Computed values

We ran DFT-r2SCAN on tetragonal PtCuAl₄ (space group #123) (remark: doubtful: the k-mesh, or the interpolation on it, may be too coarse) and found that its DOS within ~0.2 eV of EF is 0.337 states/eV per atom.
When orthorhombic Ga₄PAs₂Sb (space group #38) is calculated with DFT-PBE, the lattice constant a is 4.107 angstrom, the cell parameter along the b axis is 8.229 angstrom, the c is 11.62 angstrom, the density ρ is 4.918 g/cm3, the nearest-neighbor distance averaged over all atoms is 2.464 angstrom and the shortest Sb–neighbor distance in the first coordination shell is 2.590 angstrom.
When trigonal WReS₃Te (space group #156) is calculated with DFT (LDA), the net magnetic moment μ is 0.00 μB/atom.
We ran HSE06@PBE on a two-dimensional crystal of Ga₄N₃Cl₃ and found that its calculated direct gap Eg,dir is 3.926 eV.
When HfNb3Si4 (space group Pm) (+2.4% uniaxial strain along [100]) is calculated with DFT (LDA), the DOS within ~0.2 eV of EF is 0.532 states/eV per atom.
We ran optB88-vdW on tetragonal Ge₂Sn (space group #139) (remark: doubtful) and found that its average Fermi velocity is 10.52 10⁵ m/s.
When orthorhombic ZrSi₂O₆ (space group #21) is calculated with mBJ, the calculated direct gap Eg,dir is 6.386 eV.
When MnZnOTe (space group P3m1) (+1% biaxial strain in the (0001) plane) is calculated with DFT-PBE, the (0001) out-of-plane strain is -0.852 %.
We ran vdW-DF-cx on orthorhombic Nb₂WCN₂ (space group #46) (remark: doubtful: it includes the strain energy of another functional's geometry) and found that its ΔE relative to the Amm2 configuration is 5.223 meV atom⁻¹.
We ran DFT-r2SCAN on hexagonal Ni2In (space group P63/mmc) (at 6 GPa) and found that its atomic volume is 13.2 Å³ per atom. Experiment gives Ni2In (P63/mmc) at ambient pressure a volume of 12.97 Å³/atom (diffraction).
When hexagonal BiNbSe₂Te₂ (space group #187) is calculated with PW91, the calculated bandgap is 0.00 eV.
When ErRh3C (space group Pm-3m) is calculated with DFT-r2SCAN, the minimum optical phonon frequency ω_min at the Γ point (imaginary modes negative) is 107.7 1/cm.
When 4H-SiC (space group #186) (3 GPa) is calculated with AM05, the calculated bandgap is 2.12 eV. Measurements on SiC (4H, P63mc) at ambient pressure find a band gap of 3.26 eV (below 5 K).
We ran RPBE on monoclinic Sn₃Ge₂SiN₈ (space group #6) ([100] axis strained uniaxially by -1.5%) and found that its calculated direct gap Eg,dir is 0.990 eV.
When monoclinic MgZnSe₂ (space group #8) is calculated with PBE+D4, the orientationally averaged effective hole mass (harmonic average) is 0.355 m₀.
We ran DFT-PBE on orthorhombic Ni₃AgCu₂Bi₂ (space group #25) and found that its DOS within ~0.2 eV of EF is 0.626 states/eV per atom.
When orthorhombic Fe₄Co₃Pt (space group #65) ([010] axis strained uniaxially by +1%) is calculated with MACE-MPA-0 (machine-learned potential), the atomic volume is 12.3 Å³ per atom.
When trigonal SrSnCO (space group #156) is calculated with HSE06@PBE, the calculated direct gap Eg,dir is 1.374 eV.
We ran PET-OMAD-S+D3(BJ) (machine-learned potential) on rhombohedral YSc₂In₂N₅ (space group #160) and found that its E_form is -1.24 eV per atom.
We ran DFT-PBEsol on orthorhombic Ru₃IrO₈ (space group #65) ((010) plane strained biaxially by +1%) and found that its calculated bandgap is 0.00 eV.
We ran DFT-PBEsol on a two-dimensional crystal of SiV₂MoO₁₀ (in-plane uniaxial ε = +3%, ⊥ shortest lattice translation) and found that its E_vac − E_CBM is 6.32 eV.
When trigonal CdHgSbCl (space group #156) (0.5 GPa) is calculated with MS2, the calculated bandgap is 0.00 eV.
We ran RPBE on triclinic SnGe₂SiO₈ (space group #2) and found that its calculated direct gap Eg,dir is 1.933 eV.
We ran WC on Cs₂SnI₆ double perovskite ([111] axis strained uniaxially by +2%) and found that its atomic volume is 41.3 Å³ per atom. In experiments on unstrained Cs2SnI6 (Fm-3m), the volume is 43.67 Å³/atom (293 K, diffraction).
We ran DFT-r2SCAN on CuMg (space group Pm-3m) (+0.75% shear strain between [001] and [110]) and found that its minimum optical phonon frequency ω_min at the Γ point (imaginary modes negative) is 237.1 1/cm.
We ran DFT-PBE on orthorhombic TiW (space group #65) ([001] axis strained uniaxially by +2.4%) (remark: without LO-TO splitting) and found that its highest phonon wavenumber at q = 0 (without LO–TO splitting) is 224 1/cm.
When orthorhombic Zn₅SSe₃Te (space group #44) ((001) plane strained biaxially by -0.8%) is calculated with DFT-PBE (remark: doubtful), the direction-averaged optical dielectric constant is 7.465 and the orientationally averaged refractive index in the long-wavelength limit is 2.732.
We ran vdW-DF-C09 on cubic KNbO₃ and found that its average electron effective mass is 0.37 m₀.
When hexagonal Sc₂F₃Cl₃ (space group #187) (using the Lu₂F₃Cl₃ cell parameters) is calculated with BLYP (remark: doubtful), the orientationally averaged effective hole mass (harmonic average) is 2.312 m₀.
We ran PBE+U on Pb4FeTaO8 (space group Cmmm) and found that its net magnetic moment μ is 0.36 μB/atom.
We ran SevenNet-l3i5 (machine-learned potential) on tetragonal LuTaO₄ (space group #115) (2.5 GPa) and found that its atomic volume is 11.0 Å³ per atom. Experimentally, LuTaO4 (P2/c) at ambient pressure has a volume of 11.92 Å³/atom (diffraction).
When trigonal WRe₃S₄Te₄ (space group #156) is calculated with rVV10, the DOS within ~0.4 eV of EF is 0.586 states/eV per atom.